DFT results

| crystal | space group | system | method | remark | result | experimental value |
|---|---|---|---|---|---|---|
| Sc$_6$Cr$_2$InS$_3$ | C2/m, monoclinic | - | MACE-MPA-0 (machine-learned potential) | not the ground state | Voigt–Reuss–Hill shear modulus 27.71 GPa; Young's modulus E in the Hill approximation 72.27 GPa; ν (Hill average) 0.304; longitudinal sound speed in the polycrystalline material 4.968 km s⁻¹; polycrystalline transverse sound velocity 2.636 km s⁻¹; Debye temperature (elastic) 321.6 K | - |
| AuIn$_2$ | Fm$\bar{3}$m, cubic | under uniaxial strain of -0.75% in the [110] direction | r²SCAN | - | density of states within about 0.2 eV of the Fermi energy 0.331 states/eV per atom; average v$_F$ 12.10 10⁵ m/s; strain-induced change in total energy 0.047 meV/atom; uniaxial stress (tension positive) -0.268 GPa | - |
| Zr$_2$VN$_3$ | Amm2, orthorhombic | with the lattice vectors of Nb$_2$VN$_3$ | AM05 | - | density of states within about 0.2 eV of the Fermi energy 0.491 states/eV per atom | - |
| ZnCd2Se3 | I212121 | - | HSE | - | ΔE$_f$ -0.66 eV atom⁻¹ | - |
| Pt$_2$CuAl | P4/mmm, tetragonal | - | HSE12 | - | density of states within about 0.2 eV of the Fermi energy 0.147 states/eV per atom | - |
| HfNbCN | P$\bar{6}$m2, hexagonal | - | PET-MAD-S 1.6 (machine-learned potential) | - | wavenumber of the lowest-lying optical phonon at the Brillouin zone centre (negative if imaginary) 90.68 cm⁻¹ | - |
| AuSiAs | R3m, rhombohedral | - | r²SCAN | - | cell volume per atom 22.6 Å³/atom | - |
| GaAl$_6$As$_5$Sb$_2$ | R3m, rhombohedral | - | PET-MAD-S 1.6 (machine-learned potential) | - | cell volume per atom 24.7 Å³/atom | - |
| TiNbVW | F$\bar{4}$3m, cubic | at 1.5 gigapascals | r²SCAN | - | lattice parameter along the a axis 6.319 angstrom; theoretical density 9.888 g cm⁻³; avg. NN distance r$_{NN}$ 2.736 angstrom; shortest W–neighbor distance in the first coordination shell 2.736 angstrom; d$_{max}$ from W to its first coordination shell 2.736 angstrom; ΔV/V -0.773 % | - |
| SnSe$_2$O$_6$ | P2$_1$/c, monoclinic | (100) plane strained biaxially by -1.2% | GGA-PBEsol | - | strain-induced change in total energy 0.645 meV/atom; direction-averaged in-plane stress σ$_{ip}$ (positive for tension) -0.578 GPa | - |
| RuPd | R$\bar{3}$m, rhombohedral | - | GGA-PBEsol | - | cell volume per atom 13.9 Å³/atom | - |
| Na$_3$MoO$_3$F$_3$ | R3, rhombohedral | - | AFQMC | - | atomization energy per atom 4.627 eV atom⁻¹ | - |
| Ag2HgSnSe3S | Cm | - | PET-OMAD-S+D3(BJ) (machine-learned potential) | - | ΔE$_f$ -0.16 eV atom⁻¹ | - |
| Ag2HgSnS2Te2 | Fmm2 | - | PET-OMAD-S (machine-learned potential) | - | bulk modulus 48 GPa | - |
| L10 FePt | - | - | SCAN | - | net magnetization 1.77 μB per atom | net moment = 1.7 μB/atom |
| LaYIrPd | F$\bar{4}$3m, cubic | - | PET-OMat-S (machine-learned potential) | without LO-TO splitting | ω$_{max}$(Γ) 148 cm⁻¹ | - |
| ordered Ga$_{0.75}$Al$_{0.25}$N | P3m1, trigonal | (0001) plane strained biaxially by -2.4% | HSE | - | theoretical band-gap energy 3.73 eV | Ga0.75Al0.25N (alloy, P63mc): band gap = 3.95 eV (film, 106 nm, 300 K, spectroscopic ellipsometry) |
| zinc blende MgTe | - | under uniaxial strain of +1% in the [001] direction | r²SCAN | - | cell volume per atom 33.9 Å³/atom | unstrained MgTe (P63mc): volume = 33.00 Å³/atom (diffraction) |
| Ag2B | Pnnm | - | optB88-vdW | - | density of states within about 0.2 eV of the Fermi energy 0.417 states/eV per atom | - |
| AlBNAs | R3m | -2% biaxial strain in the (11-20) plane | HSE | - | theoretical band-gap energy 0.85 eV | - |
| Lu3Si2N3O4 | I-4m2 | - | GGA-PBEsol | - | Voigt–Reuss–Hill shear modulus 124.5 GPa; Young's modulus E in the Hill approximation 317.2 GPa; elastic constant C$_{11}$ 374.0 GPa; elastic constant C$_{12}$ 175.5 GPa; elastic constant C$_{13}$ 181.0 GPa | - |
| Na$_2$PtS$_2$ | Immm, orthorhombic | - | HSE | - | theoretical band-gap energy 1.81 eV | - |
| Ta$_2$W$_5$ | R$\bar{3}$m, rhombohedral | - | r²SCAN | - | ΔE$_f$ -0.10 eV atom⁻¹ | - |
| T′-La$_4$Ni$_3$O$_8$ | - | - | r²SCAN | - | net magnetization 0.13 μB per atom | - |